DFT results

Calculations on BaV3Mn4O12 (No. 1) with r2SCAN meta-GGA yield a highest spin moment of any atom of 4.420 Bohr magnetons.
Calculations on perovskite rubidium manganese fluoride (No. 221) ((001) plane strained biaxially by +1%) with AM05 yield a highest spin moment of any atom of 4.513 Bohr magnetons, a strain energy of 1.232 meV/atom and a direction-averaged in-plane stress σ_ip (positive for tension) of 1.167 GPa.
Calculations on TiCrO2Br2 (No. 25) (at the lattice parameters of TiCrO2Cl2) with HSEsol yield a highest spin moment of any atom of 2.543 Bohr magnetons.
Calculations on FeInO3 (No. 155) (external pressure of 4 GPa) with r2SCAN meta-GGA yield a highest spin moment of any atom of 3.807 Bohr magnetons.
Measurements on unstrained BaMnO3 (P63/mmc) find an ordered moment of 1.31 μB (for Mn, 1.7 K, neutron powder diffraction). With HSE06 hybrid DFT, we obtain for barium manganite (No. 160) (biaxially strained by +4.5% in the (0001) plane, cell otherwise fixed) a highest spin moment of any atom of 3.010 Bohr magnetons.
Calculations on GdHfF7 (No. 4) with PBE+U yield a highest spin moment of any atom of 6.830 Bohr magnetons.
With r2SCAN meta-GGA, we obtain for BaV2Ta2O9 (No. 36) a highest spin moment of any atom of 1.900 Bohr magnetons.
With GGA-PBEsol, we obtain for MoReSn2Te8 (No. 156) (remark: doubtful) a highest spin moment of any atom of 0.000 Bohr magnetons.
As measured, Li2IrO3 (Fddd) has an ordered moment of 0.47 μB (for Ir, for a moment that rotates on an ellipse, at 5.6 K, by neutron diffraction, on a powder). With DFT-LDA, we obtain for Li2IrO3 (C2/m) a highest spin moment of any atom of 0.529 Bohr magnetons.
Calculations on NbNi5O8 (No. 12) with PBE+U yield a highest spin moment of any atom of 1.810 Bohr magnetons.
Calculations on Hf2NbTiO8 (No. 115) (at the lattice parameters of Hf2GeTiO8) with GGA-PBE yield a highest spin moment of any atom of 0.382 Bohr magnetons.
Calculations on a sheet of HgNiCl4 with HSE06 hybrid DFT yield a highest spin moment of any atom of 1.674 Bohr magnetons.